MACE-MPA-0 (machine-learned potential) predicts that monoclinic Nb2Ta4N3 in C2/m, No. 12 has a volume per atom of 13.7 A^3/atom. SevenNet-0 (machine-learned potential) predicts that orthorhombic Zn8S2Se3Te3 in Pmm2, No. 25 (remark: without LO-TO splitting) has a top zone-centre optical mode of 278 cm-1. rVV10 gives orthorhombic TaBiPb2O6 in Pmm2, No. 25 an E_f of -1.86 eV atom⁻¹. DFT (PBEsol) predicts that TlAsS2 in R-3m has a lowest optical phonon frequency at Γ (imaginary shown as negative) of 46.51 cm-1. DFT (LDA) predicts that orthorhombic HgPNI2 in Amm2, No. 38 has a volume per atom of 28.8 A^3/atom. DFT (LDA) gives hexagonal gallium telluride in P6_3/mmc, No. 194 a volume per atom of 29.3 A^3/atom. When GaTe (C2/m) is measured, the volume is 29.94 Å³/atom (diffraction). PBE+rVV10L gives trigonal GaSrGeH in P3m1, No. 156 (-1% biaxial strain in the (10-10) plane) a calculated Eg (direct) of 0.340 eV. DFT (r2SCAN) gives tetragonal titanium trialuminide in I4/mmm, No. 139 (on the lattice of VAl3) a calculated band gap of 0.00 eV. As measured, unstrained TiAl3 (phase not stated) has a band gap of 0 eV (metallic, no gap). DFT (PBEsol) predicts that orthorhombic Sr3P4 in Fdd2, No. 43 (+4.5% uniaxial strain along [001], other dimensions held) has a calculated band gap of 0.86 eV. DFT (r2SCAN) predicts that tetragonal Bi3Eu in P4/mmm, No. 123 (+1.5% biaxial strain in the (001) plane, other dimensions held) has a net spin moment of 0.00 μB per atom. hybrid DFT (HSE06) predicts that rock-salt potassium iodide has a calculated Eg (direct) of 4.969 eV. Experimentally, it has a band gap of 6.0 eV (rocksalt). DFT (PBEsol) predicts that beta-silicon nitride in P6_3/m, No. 176 (-0.5% biaxial strain in the (0001) plane) (remark: doubtful) has an effective mass of electrons of 0.49 m₀. Experiment gives Si3N4 (amorphous) an electron mass of 0.5 m_e (film, approximate value). LAK predicts that zinc-blende indium nitride has a compression modulus of 125 GPa. Experiment gives InN (P63mc) a bulk modulus of 125.5 GPa (powder, x-ray diffraction in a diamond-anvil cell). DFT (PBEsol) predicts that orthorhombic MoW6 in Fmmm, No. 69 has an a-axis length of 3.150 Å, a b-axis lattice constant of 4.460 Å, a lattice parameter c of 31.23 Å, a mass per unit volume of 18.15 g/cm^3, a mean nearest-neighbor separation of 2.727 Å and a distance from tungsten to the closest atom in its first coordination shell of 2.723 Å. PET-MAD-S 1.6 (machine-learned potential) predicts that monoclinic ordered Cd0.25Zn0.75F2 in C2/m, No. 12 has a polycrystalline shear modulus in the Voigt-Reuss-Hill approximation of 32.38 GPa, an E_VRH of 87.12 GPa, a Poisson's ratio from the Hill-averaged bulk and shear moduli of 0.345, a polycrystalline longitudinal sound velocity of 5.150 km/s, a transverse elastic wave velocity in the polycrystal of 2.504 km/s and a Debye characteristic temperature from elastic data of 362.5 K. MACE-MPA-0 (machine-learned potential) gives tetragonal CrMnBa2O6 in P4/mmm, No. 123 (remark: not the ground state) a volume per atom of 13.1 A^3/atom. PBE0@PBE predicts that HfZr3S8 in P-43m has a calculated Eg (direct) of 2.788 eV. DFT (r2SCAN) predicts that monoclinic SnGe2O6 in C2, No. 5 (on the lattice of SnSi2O6) has a calculated Eg (direct) of 3.276 eV. DFT (PBEsol) gives hexagonal InZnEu6 in P-6m2, No. 187 a volume per atom of 30.0 A^3/atom. DFT (r2SCAN) gives hexagonal titanium arsenide in P6_3/mmc, No. 194 (+2% biaxial strain in the (0001) plane) a DOS within ~0.2 eV of EF of 0.504 states/eV per atom, an E(ε) − E(0) of 8.132 meV atom⁻¹ and a mean in-plane stress σ∥ (positive = tensile) of 3.777 GPa. DFT (LDA) predicts that monoclinic MoTiS4 in P2/m, No. 10 (+2% biaxial strain in the (001) plane) has a calculated band gap of 0.00 eV. DFT (PBEsol) predicts that Zn2HfSnO6 in P21/c (+3% biaxial strain in the (010) plane, other dimensions held) has a mean nearest-neighbor separation of 2.050 Å, a distance from tin to the closest atom in its first coordination shell of 2.061 Å and a distance from Sn to its farthest first-shell neighbor of 2.183 Å. PET-OMat-S (machine-learned potential) predicts that tetragonal CoMnAl2 in P4/mmm, No. 123 has an E_f of -0.44 eV atom⁻¹. hybrid DFT (HSE06) gives W2SSe3 in P-6m2 (remark: doubtful: it includes the strain energy of another functional's geometry) an energy relative to the P-3m1 ordering with 20% unlike pairs of 1.355 meV atom⁻¹.